| crystal | symmetry | case | theory | formation energy [eV/atom] | measured |
|---|---|---|---|---|---|
| HfPd2Zr | Amm2, orthorhombic | - | DFT (r2SCAN) | -0.68 | - |
| half-Heusler HfRhSb | - | - | DFT (r2SCAN) | -1.06 | - |
| K2CuSb | Cmcm | - | DFT (r2SCAN) | -0.41 | - |
| CdMg3S4 | P63mc, hexagonal | - | hybrid DFT (HSE06) | -1.38 | - |
| NaNb3Se6 | P-62m, hexagonal | - | r2SCAN+rVV10 | -1.10 | - |
| Cs2Mo3O10 | C2/c, monoclinic | - | hybrid DFT (HSE06) | -2.06 | formation enthalpy -3075 kJ/mol (monoclinic, powder, 298.15 K, solution calorimetry) |
| CsCl-type GdMg | - | - | DFT (PBE) | -0.10 | - |
| BaCuScSe3 | P21/m | - | HSEsol | -1.74 | - |
| copper metaphosphate | Pbam, orthorhombic | - | DFT (r2SCAN) | -1.94 | - |
| CaLu2S4 | Pnma, orthorhombic | - | DFT (r2SCAN) | -2.38 | - |
| HfSe3Tl2 | P21/m, monoclinic | - | DFT (PBE) | -0.89 | - |
| C2HgN2Pd | Imm2, orthorhombic | - | r2SCAN+rVV10 | 0.48 | - |
| N2SrZr | R-3m, rhombohedral | - | HSEsol | -1.52 | - |
| BaGe4Rh4 | I4/m, tetragonal | spin-restricted | DFT (r2SCAN) | -0.51 | - |
| ScWN3 | Pnma | - | DFT (r2SCAN) | -1.07 | - |
| Br4LiNb3 | P-1, triclinic | - | DFT (r2SCAN) | -0.72 | - |
| Mn3SiO8 | P2 | - | r2SCAN+U | -2.08 | - |
| F7FeRe | Cm, monoclinic | - | r2SCAN+U | -2.35 | - |
| ILaO4S | P-1, triclinic | - | BEEF-vdW | -1.98 | - |
| Al2InNaSe4 | I422, tetragonal | - | DFT (r2SCAN) | -0.98 | - |
| tetragonal perovskite strontium chromite | - | - | r2SCAN+U | -2.62 | - |
| LiMnBO3 | P-6 | - | DFT (PBEsol) | -2.02 | - |
| BrI2Zr | Amm2, orthorhombic | - | hybrid DFT (HSE06) | -1.30 | - |
| BGdSi | P-6m2, hexagonal | - | DFT (PBE) | -0.66 | - |